AlIn₃As₄ (space group No. 25) by PBEsol (remark: doubtful: the gap is so narrow that the bands may be crossed or inverted) -> theoretical electronic band gap 0.11 eV
Sr₂As₂O₂S₃ (space group No. 12) by RS-DDH -> theoretical electronic band gap 1.81 eV
SrMgAu2Si2 (space group P-3m1), on the lattice of SrMgCu2Si2 by PBEsol -> theoretical electronic band gap 0.00 eV
GeSi₈C (space group No. 160), under 16 GPa by HSE06 -> theoretical electronic band gap 0.00 eV
MgSnF6 (space group Fm-3m) by PBEsol -> theoretical electronic band gap 4.92 eV
RbO₂Cl (space group No. 63), -0.5% isotropic strain within the (001) plane by HSE06 -> theoretical electronic band gap 4.17 eV
Ca3Hf2O7 (space group I4/mmm) by WC -> theoretical electronic band gap 3.40 eV
In₂Cu₂Co (space group No. 156), under 4 GPa by HSE06 -> theoretical electronic band gap 0.00 eV
CuNiLa₂Ge₂ (space group No. 187) by LAK -> theoretical electronic band gap 0.00 eV
Al₅P₄As (space group No. 119), -1.2% uniaxial deformation along [100] by HSE06 -> theoretical electronic band gap 2.08 eV
MgNaAs (space group No. 166) by HSE06 -> theoretical electronic band gap 1.81 eV
InAlBP3 (space group P3m1) by HSE06 -> theoretical electronic band gap 0.89 eV
SrAl2Se4 (space group P4/nbm) by LC-ωPBE -> theoretical electronic band gap 8.48 eV
FeNb₅ (space group No. 123), +1.6% biaxial strain in (001), no Poisson relaxation by TASK -> theoretical electronic band gap 0.00 eV
corundum-type titanium(III) oxide (space group No. 167) by vdW-DF-cx -> theoretical electronic band gap 0.00 eV; vs measured: band gap 0.1 eV (corundum, approximate, low-temperature insulating phase)
Ag₃PSe₄ (space group No. 31) by GW (G₀W₀@r2SCAN) -> theoretical electronic band gap 1.37 eV
Rh2NiAl3 (space group P4/mmm) by optB88-vdW -> theoretical electronic band gap 0.00 eV
Ca3AuAl3Si2 (space group P-62m), on the lattice of Ca3NiAl3Si2 by HSE06 -> theoretical electronic band gap 0.00 eV
FeCaOS (space group No. 4), -1.2% isotropic strain within the (100) plane by r2SCAN+rVV10 -> theoretical electronic band gap 1.13 eV; vs measured: unstrained FeCaOS (polar hexagonal layered, CaZnOS type, P63mc): band gap 1.43 eV (powder, diffuse reflectance UV-visible spectroscopy)
AgCs₂Cl₇ (space group No. 139) by HSE06 -> theoretical electronic band gap 1.75 eV
PtCaSe₆ (space group No. 2), constrained to the BaPtSe₆ lattice by PBEsol+SOC -> theoretical electronic band gap 0.33 eV
SrAg2Se2 (space group P-3m1), on the lattice of SrAg2S2 by PBEsol -> theoretical electronic band gap 0.58 eV
Ga₄AsSb₃ (space group No. 25) by ωB97X -> theoretical electronic band gap 4.60 eV; vs measured: GaAs0.25Sb0.75 (alloy, F-43m): band gap 0.68 eV (polycrystal, 300 K, optical)
Heusler Co2MnGa (space group Fm-3m) by N12 -> theoretical electronic band gap 0.00 eV; vs measured: band gap 0 eV (L2_1 full Heusler, metallic, no gap)